Task: estimate the r²SCAN+D4 result for C3H3S2I (space group P-1).
Answer: calculated E<sub>g</sub>^dir 1.37 eV

Task: estimate the PBE result for BiLa<sub>2</sub>Pt<sub>3</sub> (space group P2<sub>1</sub>/m) (spin-paired calculation).
Answer: ρ 12.06 g/cm^3, cohesive energy 5.55 eV atom⁻¹ and density of states at the Fermi level 0.58 per eV per atom

Q: What does r²SCANh give for rhombohedral sodium metaniobate (space group R3c)?
A: The calculated band gap E<sub>g</sub> is 4.2 eV.
As measured, NaNbO3 (orthorhombic perovskite, Pbcm) has a band gap of 3.45 eV.

Q: What does PBE+U give for potassium monoferrite (KFeO<sub>2</sub>) (space group Pna2<sub>1</sub>)?
A: The formation enthalpy is -1.8 eV atom⁻¹.
In experiments on KFeO2 (Pbca), the formation enthalpy is -691 kJ/mol, or -1.79 eV/atom (298 K, thermochemical tables).

Task: estimate the HSE06 result for KGe2Cl5 (space group I4/mcm).
Answer: calculated band gap E<sub>g</sub> 3.5 eV

Task: estimate the r2SCAN result for thallous arsenate (Tl<sub>3</sub>AsO<sub>4</sub>) (space group I-43m).
Answer: formation enthalpy -1.1 eV atom⁻¹

Q: What does r²SCAN+rVV10 give for AuInS2 (space group R-3m)?
A: The cell volume per atom is 23 Å^3/atom.

Q: What does r²SCAN+rVV10 give for HgIBr (space group Pmn21)?
A: The net magnetization is 0.0 μ_B/atom.

Task: estimate the r²SCAN+U result for Ba<sub>2</sub>CoO<sub>4</sub> (space group P-3m1).
Answer: formation enthalpy -2.1 eV atom⁻¹

Task: estimate the r2SCAN result for F<sub>4</sub>PbPd (space group I4/mcm).
Answer: bulk modulus 75 GPa

Q: What does r2SCAN give for FeKSe<sub>5</sub>Ti<sub>2</sub> (space group P2<sub>1</sub>/m)?
A: The cell volume per atom is 23 Å^3/atom.

Q: What does r2SCAN give for Cu2MnIn (space group Fm-3m)?
A: The largest local moment is 3.98 μB, the saturation magnetization is 0.80 T, the absolute spin polarisation at the Fermi level is 23 % and the lowest energy among non-FM spin configurations, referenced to FM is 54 meV per magnetic atom.
As measured, Cu2MnIn (Fm-3m) has a saturation magnetisation of 0.77 T (low temperature, T to 0 K).

Q: What does PBE give for low quartz (silicon(IV) oxide)?
A: The G is 42.4 GPa and the Young's modulus is 88 GPa.
Experiment gives SiO2 (P3221) a shear modulus of 45 GPa (quartz, isotropic polycrystalline average) and a Young's modulus of 76 GPa (quartz, single crystal, whisker, along whisker axis).

Q: What does r²SCAN+U give for Cr<sub>2</sub>La<sub>2</sub>O<sub>5</sub> (space group P4<sub>2</sub>/m)?
A: The cell volume per atom is 14 Å^3/atom.

Task: estimate the r2SCAN result for Co<sub>2</sub>N<sub>3</sub>Sr<sub>3</sub> (space group I4/mmm).
Answer: net magnetization 0.0 μ_B/atom

Q: What does r2SCAN give for MoNTa (space group P4/nmm)?
A: The ρ is 13.06 g/cm^3, the energy relative to the most stable decomposition products is 19 meV atom⁻¹, the cohesive energy is 7.01 eV atom⁻¹ and the density of states at the Fermi level is 0.23 per eV per atom.

Task: estimate the r²SCAN+rVV10 result for Ni<sub>11</sub>Se<sub>2</sub>Ta<sub>3</sub> (space group I4/mmm).
Answer: net magnetization 0.0 μ_B/atom

Q: What does r2SCAN give for BaO<sub>6</sub>Ru<sub>2</sub>Sr (space group I4/mmm)?
A: The ρ is 6.92 g/cm^3, the energy relative to the most stable decomposition products is 22 meV atom⁻¹, the cohesive energy is 5.37 eV atom⁻¹ and the density of states at the Fermi level is 0.23 per eV per atom.

Task: estimate the r2SCAN result for uranium monoantimonide (USb) (space group Pm-3m).
Answer: cell volume per atom 27 Å^3/atom
As measured, USb (Fm-3m) has a volume of 29.66 Å³/atom (diffraction).

Q: What does r2SCAN give for KN<sub>2</sub>P (space group I-42d)?
A: The ρ is 3.29 g/cm^3.

Task: estimate the r²SCAN+rVV10 result for BiOsS (space group P2<sub>1</sub>/c).
Answer: calculated band gap E<sub>g</sub> 0.7 eV

Task: estimate the r2SCAN result for AlF<sub>6</sub>Lu (space group Fm-3m).
Answer: ρ 4.32 g/cm^3, energy relative to the most stable decomposition products 31 meV atom⁻¹ and cohesive energy 5.75 eV atom⁻¹

Task: estimate the a test of r²SCAN+U's magnetic order (no splitting calculated) result for LiMo<sub>2</sub>O<sub>12</sub>Y<sub>5</sub> (space group Cm).
Answer: HSE06-calculated average altermagnetic (AM) splitting of opposite-spin bands 0.000 eV

Task: estimate the r²SCAN+rVV10 result for W2ReTe3 (space group Pm).
Answer: ρ 9.53 g/cm^3 and cohesive energy 5.47 eV atom⁻¹